HSE06+D3(BJ) run on Nb1 S8 W3 in Pm, 2D sheet, 1L finished: work function = 6.0 eV
r²SCAN run on As4 Ga7 N1 P2 in P1, Si_As defect (site 4 of 4), substitution level 1/8 finished: lattice constant a = 3.820 Å, lattice constant b = 6.656 Å, lattice constant c = 11.55 Å, mean distance from the doped site to its 4 nearest neighbours = 2.392 Å, change in volume per atom = -0.230 %
vdW-DF run on Ba1 Bi1 Li1 in P4/nmm, Vac_Li^× defect, 24-atom cell, μi = μi(pure element) (remark: doubtful: it includes the strain energy of another functional's geometry) finished: formation energy = 1.2 eV
GGA-PBEsol run on niobium monosulfide in P-3m1, vanadium at the niobium position, substitution level 1/18 finished: substitution energy = 0.3 eV
GGA-PBEsol run on P1 Pd4 Si1 in I41/amd finished: lowest optical phonon at the zone centre (negative if imaginary) = 73.60 cm⁻¹
r²SCAN run on K1 Na2 P1 (110) in Fm-3m, 12.7 Å slab finished: ionization energy = 3.1 eV
GGA-PBEsol run on Mn1 Mo1 V6 in P4/mmm finished: volume = 13 Å³/atom
r2SCAN+D3(BJ) run on Cu1 I2 O6 in P21/m, Cu_i^× defect, 36-atom supercell finished: largest shift of a host atom = 0.517 Å
r²SCAN run on As1 C2 Hf4 Te1 (11-20) in P-6m2, 5.1 Å slab finished: work function = 3.9 eV
r2SCAN+D3(BJ) run on Sb3 Sr1 Zn3 in R-3 (remark: doubtful) finished: density of states within about 0.4 eV of the Fermi level = 0.361 states/eV per atom
r2SCAN+D3(BJ)-ATM run on Ag2 Ba4 Pt1 in C2/m finished: density of states within about 0.2 eV of the Fermi level = 0.562 states/eV per atom
rVV10 run on Cu2 Te3 Ti1 in P21/m, 2D sheet, 2L finished: work function = 4.5 eV
B3LYP run on Al2 Hg1 Se1 Te3 in P1 finished: calculated widest gap near the Fermi level = 2.187 eV, calculated gap between filled and empty levels = 2.187 eV
PBEsol+D3(BJ) run on Ca2 La1 Se3 in P-3m1, B_i^× defect, 24-atom cell, μi = μi(pure element) (remark: doubtful: it includes the strain energy of another functional's geometry) finished: formation energy = 2.9 eV
GGA-PBEsol run on Co3 Ti1 (100) in I4/mmm, 3.6 Å slab finished: work function = 3.8 eV
HISS run on Cd1 K2 S4 Sn1 (100) in I-4, 10.9 Å slab finished: ionization energy = 6.8 eV
PET-OMat-S (machine-learned potential) run on Ag2 As2 Ca1 Li2 in R-3m finished: formation energy = -0.6 eV/atom
r²SCAN run on In1 La1 Rh1 in P31m finished: density of states within about 0.4 eV of the Fermi level = 0.708 states/eV per atom
WC run on Ag7 Cu1 in I4/mmm, Cu_Ag^× defect (next to 8 Ag and 4 Cu), 32-atom supercell finished: density of states within about 0.4 eV of the Fermi level = 0.279 states/eV per atom
r²SCAN run on N3 Nb1 Ti1 W1 in P-6, Vac_W^× defect, 36-atom cell, μi = μi(pure element) finished: formation energy = 2.4 eV
r²SCAN run on Cu2GeS3 in Cmc21 finished: calculated widest gap near the Fermi level = 0.699 eV, calculated gap between filled and empty levels = 0.699 eV; vs experiment: Cu2GeS3 (Cc): band gap = 1.59 eV (exciton photoluminescence)
MACE-MPA-0 (machine-learned potential) run on Ir1 La1 O4 in P21/c finished: volume = 14 Å³/atom
r²SCAN run on Au1 I4 K5 (110) in I4/mmm, 13.9 Å slab finished: ionization energy = 5.5 eV
r2SCAN+rVV10 run on HfTi2SiO8 in P2/m finished: calculated widest gap near the Fermi level = 2.109 eV, calculated gap between filled and empty levels = 2.109 eV